First-principles data

Compound, Space group, Theory, Remark, Result, experiment
La4N2Te2S, C2/m, r2SCAN+rVV10, -, electron band mass 0.80 m0, -
Mg3Y, Pm-3m, r2SCAN meta-GGA, -, ΔEf -0.07 eV/atom, -
ScHfZnIn, P4mm, r2SCAN meta-GGA, -, elastic stiffness constant C11 136 GPa; elastic stiffness constant C12 63.5 GPa; elastic stiffness constant C13 83.9 GPa; elastic stiffness constant C33 110 GPa; elastic stiffness constant C44 66.6 GPa; elastic stiffness constant C66 68.7 GPa, -
Ba2AuZn7, P-4m2, r2SCAN meta-GGA, -, bulk modulus B 46 GPa, -
Ag2Cs2F6Pb, C2/m, r2SCAN shifted to the HSE06 gap, -, "n (E ∥ b, λ = 589 nm) 1.69; refractive index at 589 nm in a direction 23° from the a axis 1.70; RI at 589 nm (50° from the c axis) 1.73", -
K2RuF5, C2/m, r2SCAN meta-GGA, -, net magnetic moment μ 0.00 μ_B/atom, -
AlPd2Ti, P4/mmm, r2SCAN meta-GGA, -, V/N 14.8 Å³ per atom, -
MnSe, P4/nmm, r2SCAN+rVV10, -, Mn 3d orbital occupancy per atom 5.4; DOS-weighted average of E − E_VBM over occupied Mn 3d states -2.74 eV; Se 4p orbital occupancy per atom 4.9; DOS-weighted average of E − E_VBM over occupied Se 4p states -2.81 eV, -
As2CaNi2, P-3m1, r2SCAN meta-GGA, -, Ni 3d orbital occupancy per atom 8.9; Ni 3d-band center vs. EF (occupied states) -2.23 eV; As 4s orbital occupancy per atom 1.7; As 4s-band center vs. EF (occupied states) -11.68 eV; As 4p orbital occupancy per atom 4.1; As 4p-band center vs. EF (occupied states) -3.79 eV, -
Mg15In4Al, P4/mmm, r2SCAN meta-GGA, -, DOS(EF) 0.39 per eV per atom, -
half-Heusler IrNbSn, -, r2SCAN meta-GGA, -, E above hull 0.0 meV per atom; cohesion energy 6.26 eV/atom; calculated density 11.24 g cm⁻³; E_form (SOC) -0.647 eV/atom, -
AsCa, P-62m, r2SCAN+rVV10, -, V/N 26.0 Å³ per atom, volume = 26.39 Å³/atom (diffraction)
TbMo6Se8, R-3, r2SCAN meta-GGA, "metallic, and in good metals electrons carry most of the heat", ratio of bulk to shear moduli (K/G) 2.02; longitudinal sound velocity 4.26 km s⁻¹; vt 2.32 km s⁻¹; average elastic wave velocity vm 2.59 km s⁻¹; Debye temperature TD 281 K; minimum lattice thermal conductivity κ_min 0.66 W m⁻¹ K⁻¹, -
O12Rb2U3W, C2/m, HSE06 hybrid DFT, -, calculated direct band gap 2.91 eV, -
LaSbTe, I4/mmm, r2SCAN+rVV10, -, V/N 31.1 Å³ per atom, -
Sc8Fe2In, Imm2, r2SCAN meta-GGA, -, V/N 21.2 Å³ per atom, -
Be2F6LiNa, C2/c, r2SCAN meta-GGA, -, V/N 10.9 Å³ per atom, -
K2O12TeW3, P2_1/c, r2SCAN + SOC, -, valence-band spin splitting Δv 0.00 meV; valence-band spin-splitting strength αv 0.00 eV Å; conduction-electron spin splitting 0.00 meV; conduction band spin splitting parameter αc 0.00 eV Å, -
Cr3W(PO4)6, P1, r2SCAN+U, -, modulus of rigidity 47.1 GPa; tensile modulus 113 GPa; lateral contraction ratio ν 0.19; calculated density 3.52 g cm⁻³; bulk modulus 61.5 GPa; universal anisotropy index A^U 0.47, -
KNdP4O12, P21, r2SCAN meta-GGA, 4f levels left out, E above hull 0.0 meV per atom; calculated density 3.34 g cm⁻³, "density = 3.38 g/cm³ (monoclinic, from lattice constants)"
AgLaZn11, C2/m, r2SCAN meta-GGA, "metallic, and in good metals electrons carry most of the heat", ratio of bulk to shear moduli (K/G) 1.77; longitudinal sound velocity 4.51 km s⁻¹; vt 2.56 km s⁻¹; average elastic wave velocity vm 2.84 km s⁻¹; Debye temperature TD 335 K; minimum lattice thermal conductivity κ_min 0.84 W m⁻¹ K⁻¹, -
TmAgHfS4, Imma, r2SCAN meta-GGA, -, ΔEf -1.69 eV/atom, -
Ca3Ag2Ge4, C2/m, r2SCAN meta-GGA, -, average QTAIM atomic volume of Ca 14.5 Å³; average QTAIM atomic volume of Ag 23.3 Å³; average QTAIM atomic volume of Ge 27.3 Å³, -
Ni3O16Te3Ti2, Cm, HSE06 hybrid DFT, -, calculated band gap Eg 2.09 eV, -